DFT results

## WB$_{4}$ (tungsten tetraboride) in Immm, Mo$_{\mathrm{W}}$, under +1.5% of biaxial strain in the (001) plane, 1 in 6
PBEsol results
density of states N(E) averaged over approximately E$_{F}$ ± 0.4 eV: 0.106 states/eV per atom

## VTaMgO$_{6}$ in Amm2
PBEsol results
mean atomic volume: 16 Å³ per atom

## (100)-oriented AlNaGe surface in P4/nmm, 10.5 Å film
PBEsol results
density of states N(E) averaged over approximately E$_{F}$ ± 0.2 eV: 0.183 states/eV per atom

## (100)-oriented PtHfGe$_{2}$ surface in Pmn2$_{1}$, 7.7 Å film
LDA results
E$_{vac}$ − E$_{F}$: 4.7 eV

## galena (lead sulfide) in Fm$\bar{3}$m, (110)-oriented surface, 14.6 Å film
PBEsol results
average distance from each atom to its closest neighbor: 2.843 angstrom
geometric slab thickness excluding atomic radii: 12.34 angstrom
shortest nearest-neighbor distance: 2.779 angstrom

## AlInTi$_{4}$C$_{2}$ in P$\bar{6}$m2, N$_{\mathrm{C}}$, 1 in 8
PBE results
density of states N(E) averaged over approximately E$_{F}$ ± 0.4 eV: 0.369 states/eV per atom

## Bi$_{2}$Sb$_{2}$S$_{3}$Te$_{3}$, atomically thin sheet
HSE06 results
remark: doubtful
E$_{vac}$ − E$_{CBM}$: 4.6 eV

## rhombohedral graphite (carbon) in R$\bar{3}$m, atomically thin sheet, 4 layers
rVV10 results
E$_{vac}$ − E$_{F}$: 4.3 eV
lab value: C (graphene monolayer, P63/mmc): work function = 4.65 eV (monolayer, ultraviolet photoemission spectroscopy)

## (001)-oriented NiPd$_{3}$ surface in C2/c, 8.8 Å film
PBEsol results
density of states N(E) averaged over approximately E$_{F}$ ± 0.2 eV: 1.656 states/eV per atom
spin polarisation in the vicinity of the Fermi level: -65.53 %
maximum local spin moment: 1.022 μ_B

## MoP (molybdenum phosphide) in P$\bar{6}$m2, (11$\bar{2}$0)-oriented surface, 6.5 Å film
PBE results
density of states N(E) averaged over approximately E$_{F}$ ± 0.2 eV: 0.769 states/eV per atom

## ordered AlP$_{0.25}$As$_{0.75}$ in Amm2
PBEsol results
mean atomic volume: 22 Å³ per atom

## SnSTe, atomically thin sheet
PBE results
E$_{vac}$ − E$_{F}$: 5.1 eV

## ZnCuSSe in P3m1
PBE results
calculated bandgap: 0.0 eV

## KScO2 in R-3m, Hf substituting for Sc, 25% Hf
PBEsol results
calculated maximum gap around the Fermi energy: 3.692 eV
calculated HOMO-LUMO energy gap ΔE$_{HL}$: 0.000 eV

## Sc5InN6 in C2/m
r2SCAN results
calculated minimum direct band gap: 0.931 eV

## PdSe2 in Pa-3, (100) surface, 6.2 Å film
PBEsol results
E$_{vac}$ − E$_{F}$: 5.0 eV
lab value: PdSe2 (puckered pentagonal layered, Pbca): work function = 4.88 eV (film, 20 layers, Kelvin probe force microscopy)